How well do first-principles methods describe Li(H2SeO3)(HSeO3) (Pc)?

Density. Calculations give 3.38 g/cm³ with DFT (r2SCAN). Measurements give 3.391 g/cm³.

Polarization. Calculations give 20 μC/cm² with DFT (r2SCAN). Experiment gives 15 μC/cm² (spontaneous polarisation, 293 K).

Static dielectric constant. Calculations give 7.1 with DFT (r2SCAN). In the lab it is 29 (298 K, at 10 kHz) and 12.9 (298 K, component eps22).

Band gap. Calculations give 5.97 eV with HSEsol, 5.84 eV with mTASK, on the r2SCAN structure, 8.63 eV with QSGW, on the r2SCAN structure, 4.81 eV with r2SCAN+D4, 8.03 eV with QSGW with the vertex, on the r2SCAN structure, 4.29 eV with DFT (PBE), 7.28 eV with G0W0@r2SCAN, on the r2SCAN structure, 4.33 eV with DFT (PBEsol), 4.80 eV with DFT (r2SCAN), 7.87 eV with DD-RSH-CAM with spin-orbit coupling, on the r2SCAN structure, 4.39 eV with DFT (LDA), 5.86 eV with HSE06, on the r2SCAN structure, 6.00 eV with hybrid DFT (HSE06) and 4.23 eV with optB86b-vdW. Measurements give 4.9 eV (optical gap, single crystal, 293 K, optical absorption edge).

Formation energy. Calculations give -1.055 eV/atom with PBE0, -1.095 eV/atom with HSE06+D3, -1.139 eV/atom with SCAN, -1.093 eV/atom with vdW-DF2, -1.14 eV/atom with vdW-DF3-opt2, -1.134 eV/atom with DFT (PBEsol), -1.052 eV/atom with hybrid DFT (HSE06), -1.335 eV/atom with DFT (LDA), -1.099 eV/atom with DFT (r2SCAN), -1.093 eV/atom with r2SCANh, -1.012 eV/atom with BEEF-vdW, -1.088 eV/atom with r2SCAN0, -1.087 eV/atom with vdW-DF-cx and -1.053 eV/atom with DFT (PBE). Experiment gives -1371.7 kJ/mol, or -1.1847 eV/atom (formation enthalpy, single crystal, 298.15 K, solution calorimetry).

Volume. Calculations give 9.75 Å³/atom with DFT (LDA), 10.6 Å³/atom with DFT (PBEsol), 10.93 Å³/atom with rVV10, 11.76 Å³/atom with vdW-DF2, 10.65 Å³/atom with SCAN, 11.47 Å³/atom with hybrid DFT (HSE06), 10.47 Å³/atom with HSEsol, 11.51 Å³/atom with PBE0, 11 Å³/atom with LAK, 11.92 Å³/atom with DFT (PBE), 11.07 Å³/atom with MS2, 10.82 Å³/atom with DFT (r2SCAN), 10.55 Å³/atom with r2SCAN+D4 and 10.6 Å³/atom with vdW-DF3-opt2. Experiment gives 10.77 Å³/atom (diffraction) and 10.82 Å³/atom (diffraction).